Calculations on the (001) surface of tetragonal AuTi2 in I4/mmm (16.7 Å film) with r²SCAN yield a γ_surf of 2.95 J m-2.
With HISS, we obtain for a sheet of rhombohedral AsBiSe3 in R3m (2 layers) a theoretical band gap Eg of 1.11 eV.
Calculations on the (110) surface of tetragonal La5PSb4 in I4/mmm (12.7 Å film) with vdW-DF2 yield a work function Φ of 4.10 eV.
With r²SCAN, we obtain for the (010) surface of orthorhombic AlCr in Pnma (4.1 Å film) (remark: doubtful: it includes the strain energy of another functional's geometry) a γ_surf of 2.00 J m-2.
Calculations on a neutral Br-on-Cl antisite in a sheet of AgBrCl (36-atom cell) with optB88-vdW (remark: doubtful) yield a work function Φ of 6.27 eV.
Calculations on monoclinic AlBGaIn3P6 in Cm with r²SCAN yield an E_f of -0.32 eV/atom.
With N12, we obtain for Si substituting for In (next to 4 P) in In3Ga3P2As4 in P3m1 (1 in 9) (remark: doubtful) a ΔE_sub of 0.74 eV.
Calculations on the (11-20) surface of rhombohedral FeNi3 in R-3m (4.9 Å film) with HSE12s yield a theoretical band gap Eg of 0.00 eV.
Calculations on the (10-10) surface of hexagonal Ga3Mg3PdPt2 in P-62m (6.0 Å film) with HSEsol (remark: doubtful: it includes the strain energy of another functional's geometry) yield a γ_surf of 1.43 J m-2.
Calculations on neutral V_{Al} (site 2 of 2) in monoclinic Al3NbRu6Ti2 in C2/m (24-atom cell) with r2SCAN+rVV10 yield an electronic DOS in a window of about ±0.4 eV centered on the Fermi energy of 0.756 states/eV per atom.
Calculations on the (100) surface of tetragonal CaGeIr2Si in I4mm (6.2 Å film) with DFT-LDA yield an electronic DOS in a window of about ±0.2 eV centered on the Fermi energy of 0.632 states/eV per atom.
With WC, we obtain for the (0001) surface of Mn in P63/mmc (4.0 Å film) an electronic DOS in a window of about ±0.2 eV centered on the Fermi energy of 1.321 states/eV per atom.
With HISS, we obtain for the (11-20) surface of trigonal AsHf4PSb2 in P-3m1 (9.5 Å film) (remark: doubtful: it includes the strain energy of another functional's geometry) a γ_surf of 1.60 J m-2.
Calculations on Hf_{La} in hexagonal AsLaPt in P-6m2 (1 in 12) with r²SCAN yield a ΔE_sub of 2.28 eV.
Calculations on the (10-10) surface of hexagonal CdS2SeZn2 in P63mc (6.8 Å film) with HSEsol (remark: doubtful: it includes the strain energy of another functional's geometry) yield a γ_surf of 0.38 J m-2.
With HSE, we obtain for Ni_{Rh} in tetragonal AgMg5Rh in P4/mmm (1 in 4) an electronic DOS in a window of about ±0.4 eV centered on the Fermi energy of 0.366 states/eV per atom.
With GW (G0W0@r2SCAN), we obtain for Pb_{Ga} in monoclinic GaO5ScSr2 in Cm (1 in 4) a theoretical largest energy gap near the Fermi level of 2.067 eV and a theoretical E_gap (HOMO-LUMO) of 1.788 eV.
Calculations on Ba3Y2O6 in I4/mmm with MACE-MPA-0 (machine-learned potential) yield a mean atomic volume of 19.4 Å³/atom.
With DFT-LDA, we obtain for orthorhombic Ga3In2N5 in Imm2 a theoretical largest energy gap near the Fermi level of 0.555 eV and a theoretical E_gap (HOMO-LUMO) of 0.555 eV. As measured, Ga3In2N5 (alloy, P63mc) has a band gap of 2.05 eV (film, optical transmission).
With GGA-PBEsol, we obtain for orthorhombic AlCo3Mo2Ti6 in Cmmm an E_f of -0.30 eV/atom.
With N12, we obtain for trigonal NbNi2TiZn2 in P-3m1 (remark: doubtful: it includes the strain energy of another functional's geometry) an E_f of -0.28 eV/atom.
With GGA-PBEsol, we obtain for the (100) surface of AmOCl in P4/nmm (5.9 Å film) a maximum spin magnetic moment on a single atom of 5.410 Bohr magnetons.
With DFT-LDA, we obtain for the (001) surface of α-dimagnesium tricarbide (7.4 Å film) (remark: doubtful: it includes the strain energy of another functional's geometry) a γ_surf of 1.15 J m-2.
With LAK, we obtain for neutral V_{In} (site 2 of 2) in tetragonal Au2BiIn2Sb in P-4m2 (24-atom cell, from the pure elements) (remark: doubtful: it includes the strain energy of another functional's geometry) a formation energy of 0.20 eV.
With GGA-PBEsol, we obtain for neutral V_{Ni} (site 3 of 4) in monoclinic Mg3Ni8Sn in Cm (36-atom cell, from the pure elements) a formation energy of 1.30 eV.
With vdW-DF2, we obtain for a sheet of monoclinic Hf2S8TiZr in Pm (1 layer) an electron affinity of 5.64 eV.
Calculations on the (010) surface of monoclinic Ir2MnTe6 in C2/m (5.9 Å film) with HSEsol yield a net magnetization of 0.38 μB per atom.
With r²SCAN, we obtain for neutral V_{Ta} (14-fold site) in tetragonal CrTa8 in I4/mmm (27-atom cell) an electronic DOS in a window of about ±0.4 eV centered on the Fermi energy of 1.208 states/eV per atom.
Calculations on ZrRhCuIn in F-43m with r2SCAN+D3(BJ) yield a mean atomic volume of 16.5 Å³/atom.
Calculations on Cd_{Hg} in orthorhombic HgMg3Se4 in Pmn21 (1 in 4) with DFT-LDA (remark: doubtful: it includes the strain energy of another functional's geometry) yield a ΔE_sub of -0.65 eV.
With r²SCAN, we obtain for the (010) surface of double perovskite La2LiO6Re (8.5 Å film) an electron affinity of 4.17 eV.
With DFT-LDA, we obtain for rhombohedral AgF6Rh in R-3 an electronic DOS in a window of about ±0.4 eV centered on the Fermi energy of 0.726 states/eV per atom, a near-EF spin polarization of -31.62 % and a maximum spin magnetic moment on a single atom of 0.881 Bohr magnetons.